GGA-PBEsol predicts that Cs2AuSb [Cmcm] (remark: doubtful) has a one-third of the trace of the high-frequency dielectric tensor of 7.531 and a polarization-averaged long-wavelength refractive index of 2.744. LDA gives rhombohedral TlHF$_2$ [R$\bar{3}$m, #166] (remark: doubtful) a hole eff. mass (directional harmonic avg.) of 2.754 m_0. r²SCAN gives rhombohedral FrK$_2$Hg$_3$Sb$_2$ [R$\bar{3}$m, #166] a DOS near E$_F$ (about ±0.2 eV) of 0.944 states/eV per atom. B3PW91 predicts that monoclinic Sn$_2$H$_2$Cl$_4$ [P2$_1$/c, #14] has a calculated energy gap of 4.70 eV. LDA gives orthorhombic Na$_2$UO$_4$ [Pbam, #55] (+4.5% shear, axes [010] and [100]) a calculated energy gap of 1.87 eV. PBEsol+U gives tetragonal GdCo$_2$Ge$_2$ [I4/mmm, #139] (remark: not the ground state) an atomic volume of 15.5 A^3/atom. MACE-MPA-0 (machine-learned potential) gives rhombohedral Zr$_6$GaN [R$\bar{3}$, #148] a formation energy from the elements of -0.58 eV atom⁻¹. r²SCAN gives rhombohedral Fe$_3$Zn [R$\bar{3}$m, #166] (ISPIN = 1) a unit cell dimension a of 2.468 Å, a lattice parameter c of 24.32 Å, a calculated density of 9.042 g/cm^3 and an average nearest-neighbor distance ⟨d$_{NN}$⟩ of 2.397 Å. r2SCAN+D3(BJ) predicts that C7H11NO5 [P-1] (+1% uniaxial strain along [010]) has a largest C–ligand distance in the first coordination shell of 1.400 Å and a mean lateral strain ε$_{lat}$ of -0.260 %. r2SCAN+D3(BJ) gives orthorhombic YInS$_3$ [Cmc2$_1$, #36] a hole eff. mass (directional harmonic avg.) of 0.643 m_0 and a median of the energy distribution of optical transitions of 6.127 eV. PBEsol+SOC predicts that tetragonal FeNi$_2$Ga [P4/mmm, #123] has a DOS near E$_F$ (about ±0.2 eV) of 0.915 states/eV per atom, a largest local spin magnetic moment μ$_{spin}$ of 2.398 μ_B and a maximum absolute m$_{orb}$ over all atomic sites of 0.088 μ_B. GGA-PBEsol predicts that MnRu5Sn6 [C2/m] has a magnetic moment of 0.41 μB/atom. PBEsol+D3 gives orthorhombic MgSnO$_2$ [Pmmn, #59] (remark: doubtful) a hole eff. mass (directional harmonic avg.) of 0.691 m_0. PET-OMat-S (machine-learned potential) predicts that triclinic Ag$_5$Al$_2$ [P$\bar{1}$, #2] (remark: without LO-TO splitting) has a highest Γ-point phonon frequency of 234 cm^-1. r²SCAN predicts that tetragonal Ag$_9$Cu [P4/m, #83] (biaxial ε$_∥$ = +1.5%, (100) plane) has a lattice parameter c of 4.103 Å, a calculated density of 10.17 g/cm^3, an average nearest-neighbor distance ⟨d$_{NN}$⟩ of 2.817 Å, a shortest Ag nearest-neighbour distance of 2.804 Å, a largest Ag–ligand distance in the first coordination shell of 2.969 Å and a lattice strain perpendicular to the (100) planes of -2.187 %. r²SCAN gives monoclinic ZnN$_6$ [C2, #5] (biaxial ε$_∥$ = -2%, (001) plane) a hole eff. mass (directional harmonic avg.) of 1.591 m_0, an energy difference ΔE with respect to the unstrained lattice of 2.647 meV per atom and an average in-plane normal stress (+ tensile, − compressive) of -1.083 GPa. HSE12 gives trigonal CaHfN$_2$O$_8$ [P$\bar{3}$, #147] a calculated energy gap of 5.93 eV. r²SCAN predicts that rhombohedral FePt$_3$ [R$\bar{3}$m, #166] (keeping the MoPt$_3$ lattice) has an elastic stiffness c12 of 136.1 GPa, an elastic stiffness c13 of 136.7 GPa, an elastic stiffness c33 of 264.4 GPa, an elastic stiffness c44 of 37.38 GPa, a largest local spin magnetic moment μ$_{spin}$ of 3.335 μ_B and a Poisson's ratio from the Hill-averaged bulk and shear moduli of 0.355. In the lab, unstrained FePt3 (Cu3Au type, Pm-3m) shows an ordered moment of 3.3 μB (for Fe, 0 K, saturation moment). SCAN+rVV10 gives trigonal TlNiAlF$_6$ [P312, #149] a largest local spin magnetic moment μ$_{spin}$ of 1.761 μ_B. LDA gives tetragonal S [I4/mmm, #139] (pressure: 2 GPa) a DOS near E$_F$ (about ±0.2 eV) of 0.311 states/eV per atom and an avg. Fermi velocity v$_F$ of 9.153 10⁵ m/s. GW (G0W0@HSE06) predicts that trigonal In$_3$Al$_3$Sb$_2$As$_4$ [P3m1, #156] has a calculated smallest valence-to-conduction band gap at the same k-point of 1.101 eV and a median of the energy distribution of optical transitions of 4.646 eV. LDA gives cubic Rb$_3$SbTe$_4$ [I$\bar{4}$3m, #217] (remark: doubtful: it includes the strain energy of another functional's geometry) a formation energy from the elements of -0.60 eV atom⁻¹. r2SCAN+D3(BJ) predicts that hexagonal SbCl$_5$ [P6$_3$/mmc, #194] (pressure: 1.5 GPa) has an atomic volume of 28.0 A^3/atom. In experiments on SbCl5 (P63/mmc) at ambient pressure, the volume is 31.50 Å³/atom (diffraction). MS-PBEl predicts that tetragonal BaCeCo$_2$O$_6$ [P4/mmm, #123] (remark: doubtful) has a largest local spin magnetic moment μ$_{spin}$ of 0.000 μ_B.